First-principles data

As measured, Ag (Fm-3m) has a plasma energy of 9 eV, a plasma energy of 8.81 eV and a plasma energy of 9.01 eV (Drude fit by eye to infrared optical constants). According to DFT-r2SCAN, hcp Ag has an average DOS within approximately ±0.4 eV of the Fermi level of 0.264 states/eV per atom, a direction-averaged Drude plasma frequency of 9.243 eV, a ħω_p,ab of 9.235 eV, a Drude plasma frequency for light polarized along c of 9.260 eV, a product of resistivity and electron mean free path, averaged over directions of 8.433 10⁻¹⁶ Ω m² and a basal-plane resistivity scaling figure of merit (ρ<sub>0λ</sub>) of 8.269 10⁻¹⁶ Ω m².